Computed values

LN (space group Cm, No. 8)
functional: r²SCAN
volume per atom: 16.5 Å3/atom
measured: LiNbO3 (R3c): volume 10.55 Å³/atom (diffraction)

ordered YAs0.25P0.75 (space group R-3m, No. 166)
functional: r²SCAN
volume per atom: 23.4 Å3/atom